Simulation summary

Rh5Ru [P4/mmm]
functional: HSE06
calculated band gap: 0.00 eV

cuprite cuprous oxide, +1% isotropic strain within the (110) plane
functional: HSE06
calculated band gap: 2.03 eV
measured: unstrained Cu2O (Pn-3m): band gap 2.2 eV (direct)

Sn4As7N [R3]
functional: HSE06
calculated band gap: 0.00 eV

barium orthostannate [Pbam]
functional: HSE06
calculated band gap: 3.58 eV

RbMoTeO6 [P312], [0001] axis strained uniaxially by -0.5%
functional: LDA
calculated band gap: 0.00 eV

GaB3N4 [P-43m]
functional: PBEsol+D4
calculated band gap: 3.61 eV

ordered Ga0.25Al0.75N [Amm2], -1.5% equibiaxial strain in (001), other strain components zero
functional: HSEsol
calculated band gap: 4.28 eV
measured: Ga0.25Al0.75N (alloy, wurtzite, P63mc): band gap 5.25 eV (film, 300 K, deep-UV photoluminescence)

GeSi2 [P-3m1], +1% isotropic strain within the (0001) plane
functional: GW (G0W0 from HSE06)
calculated band gap: 1.22 eV

ordered Ba0.5Sr0.25Ca0.25O [P2/m], sheared by +1.8% between the [100] and [010] axes
functional: DD-r²SCANH
calculated band gap: 4.85 eV

rubidium hydrosulfide [Cmcm], under 1.5 GPa
functional: PBEsol
calculated band gap: 3.06 eV

Na2Mg2SbBi [P4mm]
functional: RS-DDH
calculated band gap: 1.07 eV

CuAl4Si [R-3m]
functional: HSE06
calculated band gap: 0.00 eV

Sr2AuAs [R3m]
functional: B1WC
calculated band gap: 0.92 eV

HfTiRuPtSb2 [Cc]
functional: r²SCANh
calculated band gap: 1.63 eV

SrLi2GeS2Se2 [C2], -1% biaxial strain in the (001) plane
functional: RS-DDH
calculated band gap: 3.01 eV

Zn2Cu [P4/nmm], constrained to the Ag2Cu lattice
functional: HSE06
calculated band gap: 0.00 eV

BaAuMg2Si [I4mm]
functional: WC
calculated band gap: 0.00 eV

Ag3InCu2Sn2 [Amm2]
functional: HISS
remark: doubtful: it relaxed to a cell whose proportions differ from the given one's by over 8%
calculated band gap: 0.00 eV

titanium orthosilicate [I-4]
functional: QSGW
calculated band gap: 9.09 eV

stannite copper cadmium germanium selenide [I-42m], -3.6% equibiaxial strain in (001), other strain components zero
functional: PBE0+SOC
calculated band gap: 1.72 eV
measured: unstrained Cu2CdGeSe4 (I-42m): band gap 1.14 eV (powder, external quantum efficiency edge)

Sc2Au4ZnGa [P4/mmm], constrained to the Sc2Rh4ZnGa lattice
functional: HSE06
calculated band gap: 0.00 eV

SnSi3 [Pmm2]
functional: LDA
calculated band gap: 0.00 eV

molybdenum disulfide [R3m], constrained to the MoSe2 lattice
functional: PBEsol+DMFT
calculated band gap: 0.47 eV

Ti3W [Amm2]
functional: HSE06
calculated band gap: 0.00 eV